First-principles data

PBE gives Cs2RbGe3I9 (P-3m1, #164) a formation energy of -0.94 eV per atom.
r2SCAN predicts that Li2TaNbO6 (R3, #146) (remark: doubtful: it includes the strain energy of another functional's geometry) has a formation energy of -2.84 eV per atom.
SCAN gives Nb3Ta3PtAl (R3, #146) (remark: doubtful: it includes the strain energy of another functional's geometry) a formation energy of -0.40 eV per atom.
PBE predicts that Ta3NbN4 (C2/c) (remark: doubtful: it includes the strain energy of another functional's geometry) has a formation energy of -1.07 eV per atom.
PW91 predicts that a two-dimensional (2D) nanosheet of Hf3TaSe8 (remark: doubtful: it includes the strain energy of another functional's geometry) has a formation energy of -1.19 eV per atom.
r2SCAN gives wurtzite BP a formation energy of -0.48 eV per atom. As measured, BP (F-43m) has a formation enthalpy of -115 kJ/mol (give or take 0.024, from β-rhombohedral boron and white phosphorus, at 298 K, by fluorine combustion calorimetry).
PBE gives BaSc2ZrO6 (R32, #155) a formation energy of -3.17 eV per atom.
LDA predicts that TiGeO4 (Pnc2, #30) (remark: doubtful: it includes the strain energy of another functional's geometry) has a formation energy of -2.69 eV per atom.